Cu3Au-type Pb3Na was studied in DFT (PBEsol), where its K_0 equals 39 GPa.
Within MACE-MPA-0 (machine-learned potential), NbTaP2 in P-6m2 is found to have a K_0 of 187 GPa.
Within PET-OMAD-S (machine-learned potential), zincblende BeSe is found to have a K_0 of 76 GPa. When it is measured, the bulk modulus is 92.2 GPa (zinc blende (B3), powder, 300 K).
MoHfN2 in P-6m2 was studied in DFT (r2SCAN), where its K_0 equals 304 GPa.
Within DFT (PBEsol), VNb2B6 in R-3m is found to have a K_0 of 299 GPa.
NiRuSi4 in P4/mmm was studied in DFT (PBEsol), where its K_0 equals 170 GPa.
Within DFT (PBEsol), ZrSiC2 in P3m1 (-1.2% uniaxial strain along [11-20]) is found to have a K_0 of 168 GPa.
Within DFT (PBEsol), ZnO is found to have a K_0 of 147 GPa. As measured, it has a bulk modulus of 141.4 GPa.
Within MACE-MPA-0 (machine-learned potential), ZnMgSe2 in R-3m is found to have a K_0 of 67 GPa.
Within r2SCAN+rVV10, cristobalite-type BAsO4 is found to have a K_0 of 59 GPa. Experimentally, it has a bulk modulus of 49 GPa (powder, high-pressure X-ray diffraction).
rocksalt NaBr was studied in PET-OMAD-S (machine-learned potential), where its K_0 equals 21 GPa. In the lab, NaBr (Fm-3m) shows a bulk modulus of 19.9 GPa (NaCl structure, 298 K, adiabatic).
Within PET-OMAD-S (machine-learned potential), YCo2Si2 in I4/mmm is found to have a K_0 of 149 GPa.